Calculated properties

When monoclinic LuAlNb<sub>2</sub>O<sub>8</sub> (space group Cm, monoclinic) is calculated with HSE06, the mean atomic volume is 13.3 Å3/atom.
When Al4CO4 (space group Cmc21) is calculated with rMS-RPBEl, the mean atomic volume is 12.7 Å3/atom. Experiment gives it a volume of 12.46 Å³/atom (diffraction).